At the r²SCAN level, CdB [P63/mmc] (remark: doubtful) shows a density of electronic states g(E) within roughly 0.4 eV on either side of the Fermi level of 0.262 states/eV per atom.
At the r²SCAN+D3(BJ) level, NbMoSe2S2 [Cm] (superlattice with 1/1 periodicity) (remark: doubtful) shows a density of electronic states g(E) within roughly 0.4 eV on either side of the Fermi level of 0.427 states/eV per atom.
According to PBE, AlSb (aluminum antimonide) has a polycrystalline shear modulus in the Voigt-Reuss-Hill approximation of 29.08 GPa, an aggregate Young's modulus Y (VRH) of 73.04 GPa, a C11 of 77.15 GPa, a C12 of 36.21 GPa and a C44 of 36.79 GPa. Measurements on it find a shear modulus of 33 GPa (polycrystal, 298 K), a Young's modulus of 79.4 GPa (zincblende, isotropic polycrystal average), a C11 of 89.39 GPa (sphalerite, 300 K, ultrasonic wave propagation), a C12 of 44.2 GPa (single crystal, 298 K, adiabatic) and a C44 of 41.55 GPa (sphalerite, 300 K, ultrasonic wave propagation).
At the PBEsol level, GaAlNAs [P3m1] shows a density of electronic states g(E) within roughly 0.4 eV on either side of the Fermi level of 0.149 states/eV per atom.
According to MACE-MPA-0+D3(BJ) (machine-learned potential), cubic antiperovskite Sr3GeO [Pm-3m] has a V/N of 24.8 Å3/atom. As measured, Sr3GeO (Pnma) has a volume of 25.73 Å³/atom (diffraction).
At the PET-OMat-S (machine-learned potential) level, FeCo3 [Pmm2] shows a V/N of 10.7 Å3/atom.
At the PBEsol level, KLaHf2O6 [Pmm2] shows a V/N of 13.6 Å3/atom.
According to PET-OMat-S (machine-learned potential), Cd2SSe [P6_3mc] has a V/N of 28.0 Å3/atom.
At the PBE level, HgZnS2 [R3m] shows a V/N of 23.4 Å3/atom.
At the PBEsol+D3(BJ) level, a sheet of InGaTe2 (two layers, turned 180°, Te over a hollow) (remark: doubtful) shows an ionisation energy of 4.68 eV.
According to PBE, Y2In [P63/mmc] has a mass per unit volume of 5.709 g cm⁻³, an average nearest-neighbor distance of 3.202 Å, an a-axis length of 5.395 Å, a lattice constant c of 6.753 Å and an Y–neighbour distance averaged over the 11 closest atoms of 3.454 Å. Measurements on it find a = 5.37, c = 6.79 Å (diffraction).
At the SevenNet-0 (machine-learned potential) level, tetragonal WSi2 [I4/mmm] shows a B_0 of 217 GPa. Measurements on it find a bulk modulus of 222 GPa.
At the PET-MAD-S 1.6 (machine-learned potential) level, Mo3Ir [Pm-3n] shows a formation energy from the elements of -0.09 eV/atom.
According to PET-MAD-S 1.6 (machine-learned potential), HfZrN2 [P-6m2] has a polycrystalline shear modulus in the Voigt-Reuss-Hill approximation of 172.8 GPa, an aggregate Young's modulus Y (VRH) of 412.5 GPa, a C11 of 463.5 GPa, a C12 of 87.60 GPa, a C13 of 100.6 GPa and a C33 of 516.9 GPa.
According to PBE, NiFe2Co [P-6m2] has a formation energy from the elements of 0.06 eV/atom.
At the r²SCAN level, Cs2CdPbBr6 [P4/mmm] (superlattice with 2/2 periodicity) shows an average electron effective mass of 0.34 mₑ.